## chalcostibite copper antimony disulfide (Pnma, No. 62), +1% [001] uniaxial strain
PBEsol results
V/N: 20.1 Å3/atom
lab value: unstrained CuSbS2 (Pnma): volume 20.70 Å³/atom (diffraction)